DFT results

We ran DFT-PBEsol on a (11-20)-oriented surface of BaPbSSe (space group R3m, rhombohedral) (9.0 Å thick) and found that its computed band gap is 1.9 eV.

We ran DFT-PBEsol on a (1 1 0)-oriented surface of Fe₃Co₂Ni (space group P4/mmm, tetragonal) (6.0 Å thick) and found that its work function is 5.0 eV.

We ran DFT-PBE on LaB4C2 (space group Amm2) and found that its lattice constant a is 3.965 Å, its lattice constant b is 6.000 Å and its lattice constant c is 5.680 Å.

We ran DFT (LDA) on an ultrathin sheet of 1T-TiSe₂ (1 monolayer) and found that its cleavage energy is 0.3 J/m2.

We ran PBE+D3(BJ) on an ultrathin sheet of Bi₂OS₂ (space group P4/nmm, tetragonal) (2-layer stack) and found that its computed smallest direct gap is 0.691 eV. Experimentally, Bi2OS2 (P4/nmm) has an optical gap of 0.99 eV (from a Tauc plot that assumes a direct transition, at an unstated temperature, by diffuse reflectance, on a powder).

We ran LDA (VWN) on the (100) surface of CoFe (space group Cmmm) (5.6 Å film) and found that its net moment is 2.2 μB/atom.

We ran DFT (LDA) on Ba on the La site (Ba_La) in LaYO₃ (space group P-3m1, trigonal) (substituted fraction x = 1/6) and found that its net spin moment of the cell is 1 μB and its largest spin moment on one atom is 0.156 μB.

When a (0 1 0)-oriented surface of FeB₄ (space group Pnnm, orthorhombic) (13.2 Å thick) is calculated with MACE-MPA-0 (machine-learned potential), the surface energy is 3.1 J/m2.

When a (11-20)-oriented surface of ordered MgS₀.₂₅Se₀.₇₅ (space group P-6m2, hexagonal) (6.7 Å thick) is calculated with DFT (LDA) (remark: doubtful: it includes the strain energy of another functional's geometry), the surface energy is 0.6 J/m2.

When PtZnSn₂ (space group P-3m1, trigonal) is calculated with PET-MAD-S 1.6 (machine-learned potential), the elastic constant C44 is 26.14 GPa.

We ran DFT-PBE on Ta substituting for Nb in Nb6AlIn (space group Pm-3) (4.17% Ta) and found that its lattice constant a is 5.258 Å, its mean distance from the doped site to its 14 nearest neighbours is 3.050 Å and its change in volume per atom is -0.020 %.

When a (110) film of GaBi (about 9 Å thick, with Sb for the outermost Bi) is calculated with DFT-r2SCAN, the electron affinity is 4.1 eV.

We ran rev-vdW-DF2 on NbMoB₄ (space group P6/mmm, hexagonal) and found that its density of states within about 0.4 eV of the Fermi level is 0.385 states/eV per atom.

When HfTe₂ (space group P-3m1, trigonal) is calculated with PBE+D3(BJ), the lattice constant a is 3.882 Å, the lattice constant c is 6.560 Å, the density is 8.410 g/cm³, the mean distance to the nearest neighbour is 2.870 Å and the mean distance from Te to its 3 nearest neighbours is 2.870 Å. As measured, HfTe2 (P-3m1) has a = 3.949, c = 6.651 Å (octahedral coordination).

When MnFeCo₆ (space group Pmm2, orthorhombic) is calculated with DFT-PBE (remark: doubtful), the lattice constant a is 2.494 Å, the lattice constant b is 4.020 Å and the lattice constant c is 8.684 Å.

We ran DFT (LDA) on the (001) surface of rutile SnO2 (space group P42/mnm) (4.8 Å film) and found that its surface energy is 2.4 J/m2.